We ran hybrid DFT (HSE06) on BaPb2Te3 (P-3m1) and found that its a is 4.731 Å, its length of lattice vector c is 11.60 Å, its volumetric mass density is 6.903 g/cm3, its mean nearest-neighbor separation is 3.319 Å, its d_min(Pb–first shell) is 3.291 Å and its maximum first-shell bond length around lead is 3.291 Å.
We ran PET-OMat-S (machine-learned potential) on Zr₄Mg (C2/m, No. 12) and found that its lowest Γ-point phonon frequency excluding acoustic modes (imaginary reported as negative) is 82.96 cm⁻¹.
We ran DFT (r2SCAN) on Ni₃AlZn₂Ga (C2/m, No. 12) and found that its cell volume per atom is 13 Å³ per atom.
We ran DFT (r2SCAN) on NaLiGaSbS₄ (P2/m, No. 10) and found that its calculated direct band gap is 1.220 eV.
We ran SevenNet-l3i5 (machine-learned potential) on Pt (Fm-3m) and found that its polycrystalline longitudinal elastic wave velocity vl is 3.963 km s⁻¹, its speed of sound (shear waves, polycrystal) is 1.660 km s⁻¹ and its θD from elastic constants is 223.1 K. Measurements on Pt (Fm-3m) find a longitudinal speed of sound of 3.96 km/s (298 K), a transverse speed of sound of 1730 m/s (293 K) and a Debye temperature of 234 K (bulk value, not surface).
When Co₄In₃Sn₃ (P2/c, No. 13) is calculated with DFT (r2SCAN), the calculated bandgap is 0.0 eV.
When C₂H₇N₃S₂ (P1̄, No. 2) is calculated with rVV10, the lowest Γ-point phonon frequency excluding acoustic modes (imaginary reported as negative) is 60.93 cm⁻¹.
When CoV (Pm3̄m, No. 221) (+0.5% uniaxial deformation along [110]) is calculated with OFR2, the density of states within about 0.2 eV of the Fermi energy is 0.715 states/eV per atom, the mean magnitude of the group velocity on the Fermi surface is 2.816 10⁵ m/s, the spin polarization near the Fermi level is 71.60 %, the max. atomic spin moment ms is 1.304 Bohr magnetons, the total energy per atom referenced to zero strain is 0.179 meV/atom and the uniaxial stress (tension positive) is 1.239 GPa.
When Tl₂CdGeS₄ (I4̄2m, No. 121) is calculated with DFT (PBEsol), the cell volume per atom is 24 Å³ per atom.
When Sc3UCo6Ge2 (P3m1) (+3% biaxial strain in the (0001) plane, other dimensions held) is calculated with DFT (PBEsol), the calculated bandgap is 0.0 eV.
When Pd₆FeAl₂ (Fmmm, No. 69) is calculated with DFT (PBEsol), the net spin moment is 0.4 μB per atom.
We ran DFT (PBEsol) on Ga2B3As3Sb2 (Imm2) and found that its density of states within about 0.2 eV of the Fermi energy is 0.142 states/eV per atom.
We ran SevenNet-l3i5 (machine-learned potential) on SnReF₆ (R3̄, No. 148) and found that its Voigt–Reuss–Hill shear modulus is 4.19 GPa, its Young's modulus (Voigt–Reuss–Hill average) is 10.39 GPa, its elastic stiffness c11 is 8.44 GPa, its elastic stiffness c12 is 1.13 GPa, its elastic stiffness c13 is 13.11 GPa and its elastic stiffness c33 is 39.39 GPa.
We ran DFT (r2SCAN) on Pb7SSe5Te (R3m) (remark: doubtful) and found that its CBM effective mass is 0.16 mₑ.
When L12 Fe₃Al (Pm3̄m, No. 221) is calculated with WC, the net spin moment is 1.7 μB per atom. When Fe3Al (Fm-3m) is measured, the saturation moment per atom is 1.3 μB.
When ZrNb2Si2C5 (P3m1) is calculated with vdW-DF2, the cell volume per atom is 14 Å³ per atom.
We ran PET-OMat-S (machine-learned potential) on TiPt₂Al (P4/mmm, No. 123) and found that its bulk modulus B is 178 GPa.
When Pt₄CuAl₃ (Pmmm, No. 47) (pressure: 1.5 GPa) is calculated with DFT (PBEsol), the density of states within about 0.2 eV of the Fermi energy is 0.256 states/eV per atom.
We ran DFT (PBEsol) on VO2 (I41/a) (on the lattice of NbO2) and found that its density of states within about 0.4 eV of the Fermi energy is 0.572 states/eV per atom, its spin polarization near the Fermi level is 96.44 % and its highest zone-center phonon frequency of the computed cell is 666.8 cm⁻¹.
We ran LAK on InB3N2As2 (Pmm2) and found that its calculated direct band gap is 0.316 eV.
We ran MS2 on YTaGe (I4/mmm, No. 139) and found that its calculated bandgap is 0.0 eV.
When HgBeS₂ (R3m, No. 160) is calculated with PBEsol+D3(BJ), the ΔEf is -0.6 eV/atom.
When a sheet of WS2 (+1% biaxial strain in its plane) is calculated with hybrid DFT (HSE06), the calculated direct band gap is 2.105 eV.
We ran MS-PBEl on KCdFBrCl (Cm, No. 8) (remark: doubtful: it includes the strain energy of another functional's geometry) and found that its energy per atom referenced to the Pm-ordered phase with 57% unlike pairs is 2.443 meV/atom.
When ordered Cd₀.₆₂₅Mg₀.₃₇₅S₀.₈₇₅Te₀.₁₂₅ (Cm, No. 8) is calculated with GW (G0W0 from r²SCAN), the calculated bandgap is 2.7 eV.
When Sn₃Ge₂Si (P3m1, No. 156) (under biaxial strain of +1.5% in the (0001) plane, other dimensions fixed) is calculated with MACE-MPA-0 (machine-learned potential), the total energy per atom referenced to zero strain is 4.120 meV/atom and the half-trace of the in-plane stress tensor (compression negative) is 1.472 GPa.
We ran optB88-vdW on WCu₇ (Fm3̄m, No. 225) and found that its density of states within about 0.2 eV of the Fermi energy is 1.030 states/eV per atom.
We ran DFT (r2SCAN) on palmierite-type Sr₃V₂O₈ (under biaxial strain of -1.5% in the (0001) plane) and found that its cell volume per atom is 14 Å³ per atom. Measurements on unstrained Sr3V2O8 (R-3m) find a volume of 14.10 Å³/atom (diffraction).
When In₂Al₅P₅Sb₂ (R3m, No. 160) (-1.5% uniaxial deformation along [112̄0]) is calculated with hybrid DFT (HSE06), the calculated bandgap is 0.7 eV.
We ran DFT (PBEsol) on Hf₃AlC (Cmcm, No. 63) and found that its density of states within about 0.2 eV of the Fermi energy is 0.579 states/eV per atom.
We ran HSE06@PBE on trigonal K₂GeF₆ (under biaxial strain of +2.4% in the (0001) plane, other dimensions fixed) and found that its calculated bandgap is 8.3 eV.
When ordered CrTa₀.₅Nb₀.₅C₂ (Imma, No. 74) (Imma ordering, 62% unlike pairs) is calculated with DFT (PBEsol) (remark: not the ground state), the cell volume per atom is 10 Å³ per atom.